DFT results

Task: estimate the PBE result for NbO8Ta2Ti (C2/m, monoclinic).
Answer: mean density of states in a window of roughly ±0.4 eV centred on EF 0.551 states/eV per atom

Task: estimate the r2SCAN result for W substituting for Ti (site 2 of 2) in Ti2AgAl5 (P2) (12.5% W).
Answer: mean density of states in a window of roughly ±0.4 eV centred on EF 0.599 states/eV per atom

Q: What does r2SCAN give for Fe2B (diiron boride) (I4/mcm, tetragonal)?
A: The mean density of states in a window of roughly ±0.4 eV centred on EF is 0.467 states/eV per atom, the spin polarization near EF is -45.76 % and the largest local magnetic moment (spin contribution) is 2.440 μ_B.
Experiment gives it an ordered moment of 1.9 μB (tetragonal CuAl2-type, for Fe).

Q: What does PBE give for Fe3Ni5PdPt3 (Pmmm, orthorhombic)?
A: The mean density of states in a window of roughly ±0.4 eV centred on EF is 0.948 states/eV per atom, the spin polarization near EF is -51.04 % and the largest local magnetic moment (spin contribution) is 3.055 μ_B.

Task: estimate the PW91 result for Cd substituting for Ga in MgSc2Ga2 (P4/mbm) (25% Cd).
Answer: mean density of states in a window of roughly ±0.4 eV centred on EF 0.762 states/eV per atom

Q: What does LDA give for a neutral Se interstitial in Sc2ZrAs2Se2 (Pmmm) (28-atom cell)?
A: The mean density of states in a window of roughly ±0.4 eV centred on EF is 0.298 states/eV per atom.

Q: What does PBE give for copper aluminate spinel (remark: doubtful: the average over energy may be far from the value at the Fermi level itself, and can even change the other way)?
A: The mean density of states in a window of roughly ±0.4 eV centred on EF is 0.447 states/eV per atom and the spin polarization near EF is -76.50 %.

Task: estimate the LDA result for Cl2FeP2Ti2 (P1, triclinic) (remark: doubtful: a missing or small moment may come from starting with too little spin, or none).
Answer: mean density of states in a window of roughly ±0.4 eV centred on EF 0.744 states/eV per atom

Q: What does rev-vdW-DF2 give for Cl substituting for Se in NbWS2Se2 (P-6m2) (25% Cl) (remark: doubtful)?
A: The mean density of states in a window of roughly ±0.4 eV centred on EF is 0.235 states/eV per atom.

Task: estimate the PBEsol result for a neutral O vacancy in tetragonal rutile vanadium dioxide (24-atom cell).
Answer: mean density of states in a window of roughly ±0.4 eV centred on EF 0.567 states/eV per atom, spin polarization near EF 48.15 %, net magnetic moment of the simulation cell (spin only) 7.953 μ_B and largest local magnetic moment (spin contribution) 1.008 μ_B

Q: What does rVV10 give for MoN2Ta (P-6, hexagonal) (remark: doubtful: the average over energy may be far from the value at the Fermi level itself, and can even change the other way)?
A: The mean density of states in a window of roughly ±0.4 eV centred on EF is 0.457 states/eV per atom.

Q: What does LDA give for rutile ruthenium(IV) oxide?
A: The mean density of states in a window of roughly ±0.4 eV centred on EF is 0.639 states/eV per atom.

Task: estimate the r²SCAN+D3(BJ) result for ReS4W (C2/m, monoclinic).
Answer: mean density of states in a window of roughly ±0.4 eV centred on EF 0.405 states/eV per atom

Q: What does PBEsol give for the (0001) surface plane of C2Zr3 (R-3c, rhombohedral) (8.0 Å film)?
A: The mean density of states in a window of roughly ±0.4 eV centred on EF is 0.870 states/eV per atom.

Task: estimate the AM05 result for Hf3TiC4 (Cmmm).
Answer: mean density of states in a window of roughly ±0.4 eV centred on EF 0.154 states/eV per atom

Task: estimate the LDA result for Co4Fe5Ni (Cmmm, orthorhombic).
Answer: mean density of states in a window of roughly ±0.4 eV centred on EF 1.008 states/eV per atom, spin polarization near EF -63.23 % and largest local magnetic moment (spin contribution) 2.647 μ_B

Task: estimate the LDA result for C15 HfZn2 (Fd-3m) (remark: doubtful: the average over energy may be far from the value at the Fermi level itself, and can even change the other way).
Answer: mean density of states in a window of roughly ±0.4 eV centred on EF 0.918 states/eV per atom

Q: What does r2SCAN give for C6Ti5W (C2/m, monoclinic)?
A: The mean density of states in a window of roughly ±0.4 eV centred on EF is 0.249 states/eV per atom.

Task: estimate the optB88-vdW result for a Se substitutional on N in CNTi2 (R-3m, rhombohedral) (25% Se).
Answer: mean density of states in a window of roughly ±0.4 eV centred on EF 0.379 states/eV per atom

Task: estimate the PBEsol result for Ni substituting for Al in RhAl2 (Fm-3m) (1 in 16) (remark: doubtful).
Answer: mean density of states in a window of roughly ±0.4 eV centred on EF 0.493 states/eV per atom

Q: What does r2SCAN give for niobium indium carbide MAX phase?
A: The mean density of states in a window of roughly ±0.4 eV centred on EF is 0.432 states/eV per atom.

Q: What does PBE give for neutral antisite Al on the Ru sublattice in Al4NiRhRu2 (R-3m, rhombohedral) (32-atom cell)?
A: The mean density of states in a window of roughly ±0.4 eV centred on EF is 0.306 states/eV per atom.

Q: What does rev-vdW-DF2 give for As substituting for S (next to 3 Mo) in TiMoS4 (P-6m2) (1 in 16)?
A: The mean density of states in a window of roughly ±0.4 eV centred on EF is 0.401 states/eV per atom.

Q: What does PBE give for Ag4Mg3PbPt4 (Pmm2, orthorhombic)?
A: The mean density of states in a window of roughly ±0.4 eV centred on EF is 0.365 states/eV per atom.